crystal; space group; system; method; average volume per atom [Å³/atom]; experimental value
ZrVCo4Ga2 intermetallic; P4/mmm, tetragonal; -; r2SCAN; 12.8; -
L12 FePt3; -; -; r2SCAN; 14.7; volume 14.42 Å³/atom (diffraction)
Cd2Mn3O8 (cadmium manganese oxide); C2/m, monoclinic; -; PBE; 11.6; volume 11.22 Å³/atom (diffraction)
CoMn2O4 (cobalt manganese oxide); P2/m, monoclinic; -; r²SCAN+rVV10; 10.7; -
W8Re3C6 (tungsten rhenium carbide); P-3m1, trigonal; -; r2SCAN; 11.9; -
BaLaV2O6 (barium lanthanum vanadium oxide); P4/mmm, tetragonal; -; r2SCAN; 12.0; -
MgP4 (magnesium phosphide); P4_12_12, tetragonal; -; r2SCAN; 19.7; MgP4 (P21/c): volume 19.46 Å³/atom (diffraction)
EuClF; Pnma; -; r2SCAN; 19.1; -
Sr8Mn2As2O7; R-3m, rhombohedral; -; r2SCAN; 18.5; -
Bi-IV; -; -; r²SCAN+rVV10; 31.7; Bi (R-3m): volume 34.99 Å³/atom (4 K, diffraction)
Cs2AgAuF6 (cesium silver gold fluoride); P4/mmm, tetragonal; -; r²SCAN+rVV10; 17.6; -
NaEuSnBi; Amm2; -; r2SCAN; 32.3; -
MgIn2Se4 (magnesium indium selenide); P2_1/m, monoclinic; -; r²SCAN+rVV10; 27.4; -
Cs2GeO3; Cmcm, orthorhombic; -; r²SCAN+U; 22.3; Cs2GeO3 (P21/c): volume 22.51 Å³/atom (diffraction)
Tm2O3; C2/m; -; r2SCAN; 12.9; Tm2O3 (Ia-3): volume 14.43 Å³/atom (diffraction)
K2Mn5As4; P-4m2; -; r2SCAN; 22.8; -
BiMnTeO6; C2/c; -; r²SCAN+U; 13.0; -
MnRhAs (manganese rhodium arsenide); P-62m, hexagonal; -; r2SCAN; 15.0; volume 15.02 Å³/atom (diffraction)
CeNiP2 (cerium nickel phosphide); Pmm2, orthorhombic; -; r2SCAN; 17.1; -
CsCoO2 (cesium cobalt oxide); I-42d, tetragonal; -; HSE06; 18.0; -
MnOsIr3 intermetallic; Cm, monoclinic; -; r2SCAN; 14.0; -
NaCu3S2; P21/m; -; r2SCAN; 23.4; -
Cr2MnFe2B2 (chromium manganese iron boride); Cmmm, orthorhombic; -; r2SCAN; 10.0; -
PrMg3Te4 (praseodymium magnesium telluride); P3m1, trigonal; -; r2SCAN; 33.7; -
YZrN (yttrium zirconium nitride); R-3m, rhombohedral; nonmagnetic calculation; rev-vdW-DF2; 18.1; -
Li2CoGe; F-43m; no spin; r2SCAN; 11.8; -
Rb2SbCl6; P4/mmm, tetragonal; -; HSEsol; 29.5; Rb2SbCl6 (Fm-3m): volume 28.96 Å³/atom (293 K, diffraction)
Ta2MnFe5B2 (tantalum manganese iron boride); P4/mbm, tetragonal; -; PBE; 10.9; -
KNaGeF6; P4/nmm; -; r2SCAN; 15.2; -
KCu4Ga2 intermetallic; R-3m, rhombohedral; -; r²SCAN+rVV10; 18.0; -
Co2TeO6; P312; -; r²SCAN+U; 10.1; -
Cs2HfTe3 (cesium hafnium telluride); Cmcm, orthorhombic; -; r2SCAN; 45.6; -